DFT results

According to HSE06+D3, C5FeO5 in C2/c (+1.2% biaxial strain in the (100) plane) has a calculated band gap of 4.91 eV.

At the r2SCAN+rVV10 level, intermetallic CaTiIrAl in P4₂22, no. 93 (remark: doubtful: it includes the strain energy of another functional's geometry) shows an E − E(F4̄3m ordering) of 104.9 meV atom⁻¹.

According to EAM (force field), intermetallic TiTaCo₄Pt₂ in Pmm2, no. 25 has a minimum optical phonon frequency ω_min at the Γ point (imaginary modes negative) of 96.31 cm-1.

According to r2SCAN, Ag2CdTiSSe3 in Amm2 has a hole conductivity effective mass (directional harmonic mean) of 0.652 m0.

According to PBEsol, CuGaSnSe₄ (copper gallium tin selenide) in I4̄, no. 82 (under biaxial strain of +2% in the (001) plane) has a strain energy per atom of 2.958 meV atom⁻¹ and a mean in-plane stress (negative in compression) of 1.001 GPa.

At the GAM level, C₂₂H₂₄S₂ in P1̄, no. 2 (under 1 GPa) shows a calculated direct band gap of 2.705 eV.

At the AM05 level, Sr₂AgAuO₄ (strontium silver gold oxide) in C2/m, no. 12 shows a calculated band gap of 1.47 eV.

At the GW (G₀W₀@r2SCAN) level, ordered PbZnSe₁.₇₅Te₀.₂₅ in P3m1, no. 156 shows a calculated band gap of 0.40 eV.

According to r2SCAN+rVV10, C₁₂H₃₆Cl₁₂O₆S₆Tc₃ in P1̄, no. 2 (remark: doubtful: two programs disagree under rVV10) has a longest Cl bond length in the first coordination shell of 3.058 Å.

According to PBEsol, intermetallic Ca₂Fe₂Cu in Immm, no. 71 (remark: not the ground state) has a DOS near EF (about ±0.2 eV) of 1.102 states/eV per atom, a spin polarization near the Fermi level of -61.32 %, a Hill-averaged shear modulus GH of 31.81 GPa, an isotropic Young's modulus in the Voigt–Reuss–Hill (VRH) scheme of 79.45 GPa, a largest atomic spin magnetic moment of 2.285 μ_B and a Poisson's ratio (Hill) of 0.249.

According to PBEsol, YGe₃O₆H₃ in R3m, no. 160 has a calculated direct band gap of 2.095 eV.

According to HSE06, AgNaIn₂Te₄ (silver sodium indium telluride) in Pmm2, no. 25 (remark: doubtful: it includes the strain energy of another functional's geometry) has an E − E(I4̄2m ordering) of -1.159 meV atom⁻¹.

At the r2SCAN level, Au3Ag4Cu2In3 in P3m1 shows a ΔHf of 0.05 eV per atom.

When BaTiO3 (P4mm) is measured, the smallest direct gap is 3.05 eV (298 K, optical absorption). At the HSE06 level, BaTiO3 in P21/m shows a calculated direct band gap of 5.450 eV.

At the rev-vdW-DF2 level, AuC₄P₃ in Ima2, no. 46 shows a DOS near EF (about ±0.4 eV) of 0.134 states/eV per atom.

At the r2SCAN level, ordered Mo₀.₁₂₅W₀.₈₇₅ in P4/mmm, no. 123 shows a calculated band gap of 0.00 eV.

At the AM05 level, intermetallic TaRuCoGa in F4̄3m, no. 216 shows a DOS near EF (about ±0.4 eV) of 0.653 states/eV per atom, a spin polarization near the Fermi level of 30.48 % and a largest atomic spin magnetic moment of 0.735 μ_B.

At the HSE06 level, intermetallic Ti₂Cu₃ in I4/mmm, no. 139 (under biaxial strain of +1% in the (001) plane) (remark: doubtful: the k-mesh, or the interpolation on it, may be too coarse) shows a net magnetization of 0.31 μB per atom.

According to r2SCAN, intermetallic Rh₃Co₄Ni in Pm, no. 6 has a net magnetization of 1.38 μB per atom.

At the LAK level, Ga₇N₂P₅ in I4̄m2, no. 119 shows a ΔHf of -0.43 eV per atom.

According to HSE06, Ag₅PO₄Se in P4/nmm, no. 129 has a calculated direct band gap of 1.740 eV.

Experimentally, TiS2 (C2/m) has a volume of 39.12 Å³/atom (diffraction). At the rVV10 level, TiS₂ (titanium disulfide) in P4₂/nmc, no. 137 shows a mean atomic volume of 24.5 Å3/atom.

According to r2SCAN+rVV10, SnWSSe₃ in Pm, no. 6 has a calculated band gap of 0.00 eV.

At the optPBE-vdW level, NpPd3 in P63/mmc shows a net magnetization of 0.85 μB per atom.